Simulation summary

Formula	Space group	Case	experiment	Method	Computed band-gap energy [eV]
CoAgP₂Se₆	P2/c	-	-	GW (G0W0@r2SCAN)	1.63
IrLiSe₂	P3̄m1	-	-	HSE06 with spin-orbit coupling	1.68
CeSrCs₂I₆	C2/m	-	-	r2SCAN+U	0.00
rhombohedral YOF	-	-	band gap 7.2 eV (powder)	an optimally tuned hybrid with spin-orbit coupling	7.85
BeFe₂B₂	P4/mbm	-	-	PBEsol	0.00
Mg(OH)₂·H₂O	P2₁	-	-	r2SCAN+rVV10	5.65
Th₂Ca₂Ba₅O₁₁	I4/mmm	-	-	HSE06	2.85
NbTeSeBr2	C2/m	start: r²SCAN	-	GW (G0W0@r2SCAN)	1.35